1. Ag2HgSeI2 (Cmc21): PBEsol+D3(BJ) computed band gap Eg 1.16 eV
2. PtTe2 (P63mc), sheet, 4 layers: SG4 computed band gap Eg 0.00 eV [measured: PtTe2 (1T monolayer, P-3m1): band gap = 0.51 eV (monolayer, film, scanning tunneling spectroscopy)]
3. (110) TiRu3RhAl3 surface (P4mm), 6.4 Å thick: GGA-PBEsol computed band gap Eg 0.00 eV
4. (110) ferroelectric orthorhombic ZrO2 surface, 3.6 Å thick: GGA-PBEsol computed band gap Eg 3.37 eV [measured: bulk ZrO2 (P21/c): band gap = 5.5 eV]
5. SrRu2Ga5 (C2/m): rVV10 computed band gap Eg 0.00 eV
6. KScSe2, (11-20) film, roughly 14 angstroms thick, using the ordered phase's crystallographic axes, outermost potassium atoms replaced by cesium: DFT-LDA computed band gap Eg 1.31 eV
7. HfMn2P2, (100) film, roughly 8 angstroms thick, using the ordered phase's crystallographic axes, outermost manganese atoms replaced by rhenium: r²SCAN computed band gap Eg 0.00 eV
8. (100) RuIn3 surface (P42/mnm), 10.5 Å thick: vdW-DF3-opt2 computed band gap Eg 0.00 eV